Q: What does HSE give for TlSbTe₂ (space group R3m, No. 160)?
A: The computed Eg (direct) is 0.614 eV.

Q: What does HSE give for Ta₃AsP₂ (space group P-6m2, No. 187) (remark: without LO-TO splitting)?
A: The highest-frequency Γ mode without LO–TO splitting is 403 cm^-1.

Q: What does MACE-MPA-0 (machine-learned potential) give for LaZnGe (space group P6/mmm, No. 191)?
A: The ΔHf is -0.54 eV/atom.

Q: What does GFN1-xTB (tight binding) give for ordered BeTe₀.₇₅Se₀.₂₅ (space group Amm2, No. 38) (under biaxial strain of +1% in the (010) plane)?
A: The V/N is 21.8 Å3/atom.

Q: What does r²SCAN give for Zr₃PdZn₂ (space group P4/mmm, No. 123)?
A: The ΔHf is -0.40 eV/atom.

Task: estimate the GGA-PBEsol result for BaRhSnGe₂ (space group I4mm, No. 107).
Answer: wavenumber of the lowest-lying optical phonon at the Brillouin zone centre (negative if imaginary) 82.85 cm^-1, 300 K lattice-scattering resistivity in the basal plane 23.87 uOhm cm, c-axis resistivity due to electron-phonon scattering at 300 K 20.46 uOhm cm, electron-phonon coupling constant λ 0.328 and 300 K electron mean free path 10.19 nm

Q: What does DFT-LDA give for Zn₃InGaO₆ (space group R3m, No. 160)?
A: The V/N is 11.5 Å3/atom.

Q: What does r²SCAN give for Zn₂MnI₆ (space group P-31m, No. 162) (remark: doubtful: it includes the strain energy of another functional's geometry)?
A: The ΔHf is -0.82 eV/atom.

Task: estimate the MACE-MPA-0 (machine-learned potential) result for Sn₂PbSSeTe (space group I4mm, No. 107).
Answer: V/N 29.6 Å3/atom

Task: estimate the r²SCAN result for ordered Sn₀.₃₇₅Ge₀.₆₂₅ (space group P-4m2, No. 115) (under biaxial strain of -1.5% in the (110) plane).
Answer: V/N 26.8 Å3/atom

Task: estimate the GGA-PBEsol result for Au₂Ag₈InSb (space group C2/m, No. 12) (at a pressure of 2.5 GPa).
Answer: V/N 17.3 Å3/atom

Task: estimate the PET-MAD-S 1.6 (machine-learned potential) result for NbVRu (space group I4mm, No. 107).
Answer: V/N 14.9 Å3/atom

Task: estimate the GGA-PBEsol result for Ba4CaBi2O2 (space group P4/mmm).
Answer: ΔHf -1.75 eV/atom

Q: What does DFT-LDA give for Y₃CuZn₂ (space group P-3m1, No. 164) (in the Y₃AuZn₂ lattice)?
A: The DOS within ~0.2 eV of EF is 1.078 states/eV per atom.

Task: estimate the r2SCAN+D4 result for BeCd₄S₅ (space group I-4, No. 82).
Answer: ΔHf -0.93 eV/atom

Q: What does r²SCAN give for B19 TiAu (space group Pmma) (+1.5% biaxial strain in the (001) plane)?
A: The V/N is 17.1 Å3/atom.
Experimentally, unstrained TiAu (Pm-3m) has a volume of 17.23 Å³/atom (diffraction).

Q: What does GGA-PBEsol give for IrRhPt₁₀ (space group I4/mmm, No. 139) (at a pressure of 1.5 GPa)?
A: The DOS within ~0.4 eV of EF is 1.453 states/eV per atom.

Q: What does HSE give for MgS (space group P4₂/mnm, No. 136) (in the MgSe lattice)?
A: The computed Eg (direct) is 3.842 eV.

Q: What does PET-OMAD-S (machine-learned potential) give for Cu₆AsN (space group Fm-3m, No. 225)?
A: The maximum zone-centre phonon frequency ω_max of the modelled cell is 631.4 cm^-1.

Task: estimate the PET-OMAD-S (machine-learned potential) result for ordered Hf₀.₅Zr₀.₅Ga (space group Amm2, No. 38).
Answer: V/N 18.5 Å3/atom

Task: estimate the GGA-PBEsol result for MgCdZn₄S₆ (space group Pmm2, No. 25) (remark: without LO-TO splitting).
Answer: highest-frequency Γ mode without LO–TO splitting 401 cm^-1

Task: estimate the MACE-MPA-0 (machine-learned potential) result for α-NiS (space group P63/mmc) (remark: without LO-TO splitting).
Answer: highest-frequency Γ mode without LO–TO splitting 264 cm^-1
Experiment gives NiS (R3m) a highest zone-centre phonon of 370 cm⁻¹ (Raman).

Task: estimate the HISS+SOC result for stannite-type Cu₂CdSiTe₄ (+3% (110) biaxial strain, out-of-plane dimension fixed).
Answer: computed VBM–CBM gap 1.24 eV

Q: What does GFN1-xTB (tight binding) give for ordered In₀.₂Ga₀.₂Al₀.₆P (space group Imm2, No. 44) (under biaxial strain of -1% in the (001) plane)?
A: The V/N is 22.3 Å3/atom.